DFT results

Calculations on AuIn2 (space group No. 225) (+3% biaxial strain in the (111) plane) with DFT (r2SCAN) yield a volume of 24.6 A^3/atom. Measurements on unstrained AuIn2 (Fm-3m) find a volume of 22.91 Å³/atom (diffraction).